Computed values

SrCd3O4 (Cmmm)
functional: HSE
formation enthalpy: -1.45 eV atom⁻¹

YNb2O6 (C2/m)
functional: r²SCAN
modulus of elasticity in shear: 58 GPa
tensile modulus: 151 GPa

Zn2V2O7 (P-1)
functional: DD-RSH-CAM with spin-orbit coupling
calculated bandgap difference (lowest direct − fundamental, DD-RSH-CAM): 0.12 eV

MgHg2Se2S (Cmc21)
functional: HSE06+D3
net magnetization: 0.00 μ_B/atom

Hf3AlC (Cmcm), (010) surface
functional: r²SCAN
H adsorption energy (r2SCAN): -0.661 eV

Ir6Sn5B2 (P-62m)
functional: r²SCAN
ρ: 13.69 g/cm3
decomposition energy ΔE_d (compound minus competing phases): -3 meV per atom
cohesive energy: 5.80 eV atom⁻¹
electronic density of states at the Fermi level N(E_F): 0.19 per eV per atom

Ne63Tl (Fm-3m)
functional: rev-vdW-DF2
formation enthalpy: 0.01 eV atom⁻¹

ordered TiGe0.25Si1.75(2-13) surface (P-1)
functional: r²SCAN
surface energy σ: 1.57 J/m²

Sc3ZrO(111) surface (Cm)
functional: r²SCAN
surface energy σ: 1.52 J/m²

Sn7Ge16TaO48(021) surface (C2)
functional: r²SCAN
surface energy σ: 0.89 J/m²

YCoSn (Pnma), non-spin-polarized
functional: r²SCAN
ρ: 7.35 g/cm3
cohesive energy: 4.46 eV atom⁻¹
electronic density of states at the Fermi level N(E_F): 0.623 per eV per atom

WIn31P32 (P-43m)
functional: r2SCAN+rVV10
mean atomic volume: 25.3 A^3/atom

DyMn2Si2(116) surface (I4/mmm)
functional: r²SCAN
surface energy σ: 1.74 J/m²

Dy2Cu12Ga5(12-32) surface (R-3m)
functional: r²SCAN
surface energy σ: 1.40 J/m²

Ba2ZnAs2(010) surface (Ibam)
functional: r²SCAN
surface energy σ: 0.36 J/m²

L21 Ni2HfGa(110) surface, non-spin-polarized
functional: r2SCAN+rVV10
WF: 4.20 eV

ordered Mg0.5Hg0.5S (P-4m2)
functional: r²SCAN
Raman shift of the strongest line above 50 cm⁻¹: 53 cm^-1
Raman scattering efficiency of the strongest peak above 50 cm⁻¹: 3043.9 10⁻⁹ per cm and steradian
combined scattering efficiency of all Raman peaks above 50 cm⁻¹ (longitudinal optical phonons omitted): 3564.7 10⁻⁹ per cm and steradian
fraction of the total integrated Raman intensity in the strongest peak: 85 %
maximum zone-center phonon frequency without the nonanalytic correction: 347 cm^-1

K2MgZnF6(001) surface (P4/mmm)
functional: r2SCAN+rVV10
remark: from the mean of two faces 1.3 eV apart
semilocal electron affinity χ = E_vac − E_C: 0.60 eV
ionization energy (IE) calculated with a semilocal XC functional: 6.53 eV

BaCaGa4O8 (Imm2)
functional: r²SCAN
bulk elastic modulus: 92 GPa

chalcopyrite ZnGeP2
functional: r²SCAN
mean atomic volume: 19.9 A^3/atom
experiment: volume = 20.05 Å³/atom (diffraction)

Ni3O4 (Cmmm), (201) surface
functional: r²SCAN
H adsorption energy (r2SCAN): -1.54 eV
S adsorption energy (r2SCAN): 0.55 eV
hydrogen adsorption energy minus sulfur adsorption energy with the r2SCAN meta-GGA functional: -2.09 eV

Cu16In7SbO32 (C2)
functional: r²SCAN
modulus of elasticity in shear: 64 GPa
tensile modulus: 170 GPa

ScPd2Au(021) surface (Pmmn)
functional: r2SCAN+rVV10
surface energy σ: 1.77 J/m²

ordered Cd0.8Zn0.2S (R3m)
functional: HSE
net magnetization: 0.00 μ_B/atom

SiO2 (C2/m)
functional: r²SCAN
ρ: 1.76 g/cm3
decomposition energy ΔE_d (compound minus competing phases): 21 meV per atom
cohesive energy: 6.45 eV atom⁻¹
experiment: SiO2 (hexagonal quartz-like): density = 2.65 g/cm³; SiO2 (α-quartz, P3221): cohesive energy = 1859 kJ/mol (298 K, enthalpy of atomisation from thermochemical data)

La4IrTe3 (Cmmm)
functional: r2SCAN+rVV10
elongation of the Wulff shape: 1.04
particle flatness (Wulff model): 1.001
area fraction of the dominant facet family in the Wulff shape: 63 %
weighted surface energy of the Wulff shape: 0.67 J/m²
formation energy of a 5-nanometer particle: -1.367 eV atom⁻¹
sphericity (Wulff construction): 0.84

C15 YIr2 (Fd-3m), slab: large
functional: r²SCAN
remark: −3.31 eV and −3.41 eV on other faces
CO adsorption energy (r2SCAN): -3.11 eV

La3GaO6 (Cmc21)
functional: HSE06 (on a learned potential's structures, which DFT didn't relax again where its forces were small, with any size correction from that potential's own relaxations, and in HSE06's lattice)
HSE06-calculated migration energy E_m of Cu_i along the easiest route: 0.314 eV

Ba16MnHf7O32 (P4/mmm)
functional: PBE0
remark: the magnetic order is undecided
highest magnetic moment on any atom: 2.68 μ_B
J_s: 0.04 T

Tm2Pd3In(11-20) surface (P-3m1)
functional: r²SCAN
remark: on (11−20), S next to Tm, H to Pd and Tm
r2SCAN activation energy for dissociation of adsorbed H2S: 0.06 eV
transition-state energy E_TS for dissociative adsorption of H2S (r²SCAN): -0.721 eV

Bi5TiNbWO15 (C2)
functional: r²SCAN
formation enthalpy: -2.05 eV atom⁻¹

Ba7TiN6 (Pbcn)
functional: r2SCAN+rVV10
elongation of the Wulff shape: 1.16
particle flatness (Wulff model): 1.006
weighted surface energy of the Wulff shape: 0.75 J/m²
formation energy of a 5-nanometer particle: -0.815 eV atom⁻¹